First-principles data

- B6ErMn2 (space group Immm): DFT (r2SCAN) volume 9.0 Å³ per atom
- MgIn2Te4 (space group I-4): DFT (r2SCAN) volume 36.2 Å³ per atom
- F8NaSr2U (space group I4/mmm): r2SCAN+U volume 15.7 Å³ per atom
- Al3Ge2Mg3Pt (space group P-62m): DFT (r2SCAN) volume 17.4 Å³ per atom
- As2Ga2Sr (space group P2/m): DFT (r2SCAN) volume 24.4 Å³ per atom
- AgCuNd (space group C2/m): DFT (r2SCAN) volume 21.0 Å³ per atom
- AgGaSe4Zn2 (space group I-42m): DFT (r2SCAN) volume 23.8 Å³ per atom
- SbSc6Se4 (space group Cmcm): r2SCAN+rVV10 volume 21.2 Å³ per atom
- Ni2CuB (space group Pnma): DFT (r2SCAN) volume 9.4 Å³ per atom
- alpha-Zr (space group P63/mmc): DFT (r2SCAN) volume 23.5 Å³ per atom [experiment: volume = 23.28 Å³/atom (diffraction)]
- BiCoO6Te (space group P-31c): r2SCAN+U volume 12.4 Å³ per atom
- La4Zn3Bi8 (space group I-42m): DFT (r2SCAN) volume 29.7 Å³ per atom
- O7Sn2Sr3 (space group Cmcm): r2SCANh volume 14.1 Å³ per atom [experiment: volume = 14.12 Å³/atom (diffraction)]
- HfNTa2 (space group P4/nmm): DFT (r2SCAN) volume 15.1 Å³ per atom
- Sb5Sc6Te (space group P4/mmm): DFT (r2SCAN) volume 25.4 Å³ per atom
- Cu2GeS2Se2Zn (space group Pmn2_1): r2SCANh volume 20.1 Å³ per atom